Computed values

orthorhombic TlInZr₂O₆ [Amm2] | HSE06@PBE | calculated Eg^dir: 4.256 eV
tetragonal La₂WO₆ [I4̄2m], (001) biaxial strain, ε = -2% | DFT-PBEsol | mean atomic volume: 16 A^3/atom [experiment: unstrained La2WO6 (Pmn21): volume 15.04 Å³/atom (298 K, diffraction)]